Calculated properties

## O4 Si1 Sn1 in Pmn2₁, orthorhombic, (100) slab, 8.9 Å film
HSE06@PBE results
computed minimum direct band gap: 2.232 eV

## Si1 Sn1 in Imm2, orthorhombic, (100) slab, 8.4 Å film, hydrogen-capped
revPBE+D3(BJ) results
computed minimum direct band gap: 1.201 eV

## wurtzite BeO in P6₃mc, hexagonal, (10-10) slab, 4.7 Å film
DFT-PBE results
computed minimum direct band gap: 5.426 eV
experiment: bulk BeO (P63mc): band gap 10.6 eV

## C2 Hf1 Si1 in R3m, rhombohedral, (11-20) slab, 6.6 Å film
PBE0@PBE results
computed minimum direct band gap: 2.356 eV

## zinc blende SiGe, (110) slab, 11.9 Å film, hydrogen-capped
hybrid DFT (HSE06) results
computed minimum direct band gap: 1.648 eV

## Nb1 O5 Ta1 in P2₁/m, monoclinic, (010) slab, 5.7 Å film
HSE06@PBE results
computed minimum direct band gap: 4.522 eV

## Ca3 O4 Sr1 in C2/m, monoclinic
HSE06@PBE results
computed minimum direct band gap: 5.662 eV

## HfTiO4 in Pc, (010) surface, 5.0 Å film
DFT-PBEsol results
computed minimum direct band gap: 3.305 eV

## wurtzite MgO, (10-10) slab, 17.2 Å film
hybrid DFT (HSE06) results
computed minimum direct band gap: 4.540 eV
experiment: bulk MgO (Fm-3m): band gap 7.7 eV (approximate)

## 4H-ZnS, (11-20) slab, 5.8 Å film
HSE06@PBE results
computed minimum direct band gap: 3.743 eV
experiment: bulk ZnS (4H, P63mc): band gap 3.85 eV

## CdZnSSe in P3m1
HSE06@PBE results
computed minimum direct band gap: 1.571 eV
experiment: Cd0.5Zn0.5S0.5Se0.5 (wurtzite, P63mc): band gap 2.43 eV (film, 300 K, optical transmission)

## O4 Si1 Ti1 in Cmmm, orthorhombic, (100) slab, 9.4 Å film
hybrid DFT (HSE06) results
computed minimum direct band gap: 2.094 eV

## Cd1 Hg1 S4 Zn2 in P3m1, trigonal, (11-20) slab, 6.0 Å film
DFT-PBE results
computed minimum direct band gap: 1.905 eV

## Mg2 S3 Te3 Zn4 in Cm, monoclinic, (010) slab, 12.4 Å film
DFT-PBEsol results
computed minimum direct band gap: 1.767 eV

## In3PAsSb in Imm2, (100) surface, 8.7 Å film
hybrid DFT (HSE06) results
computed minimum direct band gap: 1.275 eV

## Al2 C1 O1 in P-6m2, hexagonal, (11-20) slab, 5.1 Å film
HSE06@PBE results
computed minimum direct band gap: 3.464 eV